Experimentally, AsS (C2/c) at ambient pressure has a volume of 25.38 Å³/atom (diffraction). rev-vdW-DF2 predicts that AsS (C2/c) (at p = 1.5 GPa) has a volume of 22.8 Å3/atom.
Measurements on unstrained Sr2CuF6 (Cmce) find a volume of 14.88 Å³/atom (diffraction). DFT-r2SCAN gives Sr<sub>2</sub>CuF<sub>6</sub> (strontium copper fluoride) (Cmce) (under uniaxial strain of -0.5% in the [100] direction) a volume of 14.9 Å3/atom.
DFT-r2SCAN gives Zr4TiC4 (I4/m) a volume of 14.0 Å3/atom.
TM gives RbMgLiTe2 (I-4m2) a volume of 30.9 Å3/atom.